Computed values

| Compound | Space group | Case | Functional | Remark | Result | observed |
|---|---|---|---|---|---|---|
| columbite-type MgV2O6 | - | - | r²SCAN | - | formation energy -2.65 eV per atom | MgV2O6 (C2/m): formation enthalpy -2200 kJ/mol, or -2.534 eV/atom (298 K, Kubaschewski's thermochemical tables) |
| monoclinic Ga2O3 | - | defect pair of lithium replacing gallium and lithium replacing gallium | r²SCAN | Li_Ga–Li_Ga(-4) may not be converged | lowest energy found relative to the nearest pair (charge -4, 4.34 Å apart) -0.12 eV | - |
| AgIn0.633Al0.367O2 | R-3m, #166 | randomly substituted solid solution | r²SCAN | - | mixing energy 37.4 meV/atom; interaction parameter 0.645 eV per shared site; density 6.96 g/cm³; volume above Vegard's law -0.2 % | - |
| CuAlS0.214Se1.786 | I-42d, #122 | randomly substituted solid solution | r²SCAN | - | volume 21.2 Å³ per atom | - |
| YV0.25As0.75O4 | I41/amd, #141 | randomly substituted solid solution | r²SCAN | - | formation energy -2.79 eV per atom | - |
| Mn4Al11 | P-1 | Al and Mn on each other's sites, charge: 0 | r²SCAN | - | energy to exchange two nearby atoms 1.04 eV | - |
| TiFeCoGa | F-43m, #216 | (110) facet, TiFeCoGa termination above TiFeCoGa | r²SCAN | - | outer atoms move out from slab middle (Ti) -0.01 Å; outer atoms move out from slab middle (Fe) -0.11 Å; outer atoms move out from slab middle (Co) -0.12 Å; outer atoms move out from slab middle (Ga) 0.14 Å | - |
| ScInO3 | R-3, #148 | neutral oxygen vacancy, in the oxygen-rich limit | r²SCAN | - | unrelaxed formation energy 5.64 eV; change of net moment 0.0 μB | - |
| Mn(SeO3)2 | P21/c | (010) surface, ending in O over O, Se, O and Mn | r²SCAN+U | - | outer atoms move out from slab middle (O) 0.57 Å | - |
| A-La2O3 | - | defect pair of yttrium replacing lanthanum and yttrium replacing lanthanum | PBE0 | - | binding energy (positive if they attract) (Y_La(0) + Y_La(+1) → Y_La–Y_La(+1)) 0.19 eV; binding energy (positive if they attract) (Y_La(0) + Y_La(0) → Y_La–Y_La(0)) 0.03 eV | - |
| Cu2Cd0.5Mn0.5GeS4 | Pmn21, #31 | randomly substituted solid solution | r²SCAN | - | volume 19.4 Å³ per atom | - |
| Sr2Sc2(B2O5)(BO3)2 | P-1 | Mg on Sc's site | r²SCAN with HSE06 band edges | further charges may be stable | emission width at 300 K (electron capture at charge 0) 0.84 eV | - |